* Mn2SiGe in P21: HSE06 net magnetization 1.76 μB/atom; vs measured: MnSi0.5Ge0.5 (alloy, B20 cubic chiral, P213): saturation moment per atom 0.5 μB (high-field magnetization)
* CeZnIn in P63/mmc, (11-20)-plane biaxial strain: +2.25%, cell clamped out of plane: HSEsol (remark: doubtful: the cells may be in different spin or electronic states, so their differences needn't come from the stated change) net magnetization 0.49 μB/atom
* TiNbV2Pd12 in I4/mmm: PBEsol net magnetization 0.22 μB/atom
* CsFeSb in P4/nmm: LDA net magnetization 0.00 μB/atom
* BaTi2InO6 in Cm: AM05 net magnetization 0.10 μB/atom
* Co3Ni in P-6m2: LDA net magnetization 1.30 μB/atom
* CoCu in P-3m1, pressure: 10 GPa: SCAN+rVV10 net magnetization 0.87 μB/atom
* TlUF6 in R-3: PBEsol+SOC net magnetization 0.10 μB/atom
* C8H5NiS5 in P21, pressure: 3 GPa: r2SCAN+D3(BJ) net magnetization 0.05 μB/atom
* Rh2CoGe in I4/mmm, on the lattice of Rh2CoPb: r2SCAN (remark: doubtful: it relaxed to a cell whose proportions differ from the given one's by over 8%) net magnetization 0.64 μB/atom
* KCoBr3 in P63/mmc, ferromagnetic: r2SCAN net magnetization 0.60 μB/atom
* Cu4O3 in I41/amd: PBEsol net magnetization 0.12 μB/atom
* MgNbFe2 in Fm-3m: TPSS net magnetization 0.72 μB/atom
* GdCdAsO in P4/nmm, (001)-plane biaxial strain: -2.4%, cell clamped out of plane: r2SCANh net magnetization 1.75 μB/atom
* MnFeCo2Pd6 in P21/m, fixed MnFeCo2Ni6 cell: PBEsol net magnetization 0.99 μB/atom
* Sm2CrMoO8 in I-4m2, +1.5% [001] uniaxial strain: r2SCAN net magnetization 1.00 μB/atom